SrRh2B2 (Fddd): calculated and measured properties

Volume
- calculated, PBE: 15.28 Å³/atom
- calculated, PBEsol: 14.8 Å³/atom
- calculated, PET-OMat-S (machine-learned potential): 15.3 Å³/atom
- calculated, SevenNet-l3i5 (machine-learned potential): 15.42 Å³/atom
- calculated, r2SCAN+D3(BJ)-ATM: 14.96 Å³/atom
- calculated, PET-OMAD-S (machine-learned potential): 14.77 Å³/atom
- calculated, r²SCAN: 15.08 Å³/atom
- experiment: 15.02 Å³/atom (diffraction)